DFT results

K2FeGeTe4 (I-42m) was studied in PBEsol, where its volume equals 31.0 Å³/atom.

Within r²SCAN+D3(BJ), Pd3TeS3Se2 (Cm) is found to have a volume of 19.0 Å³/atom.

Within PBEsol, HfPtPd2 (P4/mmm) is found to have a volume of 15.5 Å³/atom.

Mg6Hf2ZrIn3 (C2/m) was studied in r2SCAN, where its volume equals 21.1 Å³/atom.

Ag2Rh3Zn (P4/mmm) was studied in r2SCAN, where its volume equals 14.9 Å³/atom.

Within PBEsol, BaAgGe3 (Fmm2) is found to have a volume of 22.2 Å³/atom.

AgInTe2 (P-4m2) was studied in LAK, where its volume equals 36.3 Å³/atom. Experimentally, AgInTe2 (I-42d) has a volume of 33.02 Å³/atom (diffraction).

Within PBEsol, PdSe2 (Pbca) is found to have a volume of 19.4 Å³/atom. As measured, it has a volume of 21.20 Å³/atom (diffraction).

Within HSE06, Cu2ZnSnSe3Te (Cm) (+2.4% biaxial strain in the (001) plane) is found to have a volume of 25.2 Å³/atom.

RbIn4 (I4/mmm) was studied in r²SCAN+SOC, where its volume equals 30.9 Å³/atom.

Within r2SCAN, AlB2N3 (Cmc21) (at 8 GPa) is found to have a volume of 7.0 Å³/atom.

AuIrSe2 (R-3m) was studied in LDA, where its volume equals 21.7 Å³/atom.